Computed values

Hg3BeS4 (1 0 2) surface in I-42m by r2SCAN meta-GGA → surface energy 0.29 J/m2
Sr7Al2Se9 in P312 by HSE06 hybrid DFT → calculated E_g^dir 2.69 eV, calculated E_g^SOC 2.57 eV
Ca2CuMoO6 in P21/c by r²SCAN+U → net magnetic moment μ 0.00 Bohr magnetons per atom
dicalcium ferrite in Pnma by r²SCAN+U → net magnetic moment μ 0.00 Bohr magnetons per atom
PdTi2O6 in P4_2/mnm by r2SCAN meta-GGA → formation energy from the elements -2.34 eV atom⁻¹
boron sulfide in P-62c by optB86b-vdW → volume per atom 21.2 Å³/atom; vs experiment: B2S3 (P21/c): volume = 20.04 Å³/atom (diffraction)
Rb2Os2O9 in P-1 by r2SCAN meta-GGA → volumetric mass density 5.19 g/cm³, E_hull (compound itself excluded from the hull) -19 meV atom⁻¹, cohesive energy 4.62 eV atom⁻¹
copper metasilicate in P-1 by r²SCAN+U+rVV10 → shear modulus of elasticity 43 GPa, modulus of elasticity in tension 111 GPa
Ti4CoBe3 in R-3m, (11-23) surface by r2SCAN meta-GGA → WF 3.85 eV
YBi2Cu3O4Cl in P4mm by r²SCAN+rVV10 → net magnetic moment μ 0.00 Bohr magnetons per atom
GeSb4S7 in C2/m by vdW-DF-cx → net magnetic moment μ 0.00 Bohr magnetons per atom
Mg3S8 in R-3 by r²SCAN+rVV10 → shear modulus of elasticity 17 GPa, modulus of elasticity in tension 46 GPa
Ca4Y2InO4 in I4/mmm by r2SCAN meta-GGA → volume per atom 17.7 Å³/atom
Ti2IrO6 in P4_2/mnm, Va_O^{0} by r2SCAN meta-GGA → change in total cell magnetization due to one vacancy -1.99 μ_B
Ti14W4B4C17 in R-3m by r2SCAN meta-GGA → shear modulus of elasticity 203 GPa, modulus of elasticity in tension 493 GPa
Th2N2Te in I4/mmm by HSEsol → calculated band gap 2.30 eV
Hf6Be2PbSi4Te2 in Cmmm by r²SCAN+rVV10 → shear modulus of elasticity 70 GPa, modulus of elasticity in tension 170 GPa
Ba3SrSc2Nb2O11 in P4/mmm by r2SCAN meta-GGA → net magnetic moment μ 0.00 Bohr magnetons per atom
AgScHfSe4 in Imma by HSE06 hybrid DFT → volume per atom 25.3 Å³/atom
Y11Ga20CrO48 in C2 by r²SCANh → calculated E_g^dir 3.86 eV, volumetric mass density 5.79 g/cm³, E_hull (compound itself excluded from the hull) 23 meV atom⁻¹
ZnBeGe2N4 in Pc, Ga_Ge by r²SCAN, against HSE06's band edges → energy of the defect's acceptor level (E_VBM = 0) 0.70 eV, ionization energy of the deepest defect level, measured from the nearer band edge 0.70 eV
KV5O8 in C2/m by r2SCAN meta-GGA → volume per atom 11.8 Å³/atom
Ti3Ag2Al4 in I4/mmm by r2SCAN meta-GGA → net magnetic moment μ 0.00 Bohr magnetons per atom
NiSn2Sb in I-42d by r²SCAN+rVV10 → volume per atom 23.7 Å³/atom
Cs7AgSn8I8O48 in P3 by r²SCANh → calculated E_g^SOC 3.46 eV, volumetric mass density 4.78 g/cm³, E_hull (compound itself excluded from the hull) 58 meV atom⁻¹
orthorhombic Sr2Ge in Pnma, (001) surface by r2SCAN meta-GGA (remark: on (001), C next to Sr, H to Ge and Sr) → dissociative adsorption barrier of gas-phase CH4 (r2SCAN) 0.86 eV, r2SCAN CH4* dissociation barrier 0.99 eV, CH4 dissociation TS energy (r2SCAN) 0.86 eV, E_FS(CH4 dissociation, adjacent fragments, r²SCAN) 0.11 eV
LiGeSeS in C2/m by HSE06 hybrid DFT → calculated E_g^dir 1.71 eV, calculated E_g^SOC 1.64 eV
CuIn5S8 in F-43m by HSE06 hybrid DFT → calculated E_g^dir 1.16 eV, calculated E_g^SOC 1.08 eV; vs experiment: CuIn5S8 (alloy, Fd-3m): smallest direct gap = 1.62 eV (300 K, photoresponse edge of a surface barrier), band gap = 1.5 eV (optical gap)
ScFeB2 in Pnma by r2SCAN meta-GGA → shear modulus of elasticity 148 GPa, modulus of elasticity in tension 349 GPa
Hf2TiGeO8 in I-4 by r²SCAN+rVV10 → minimum VB1–VB2 splitting over states near the VBM 0.00 eV, hole effective mass in the lightest direction 2.19 m₀, highest hole effective mass in any crystal direction 4.70 m₀, splitting between the spin-up and spin-down valence band maxima 0.00 eV, splitting between the top two valence bands at the VBM 0.00 eV
KMn3Sb4 in P-3m1 by r2SCAN meta-GGA → volume per atom 25.6 Å³/atom
cubic aluminum phosphide by GW (G₀W₀@r²SCAN) → calculated band gap 2.64 eV; vs experiment: band gap = 2.45 eV (300 K, indirect)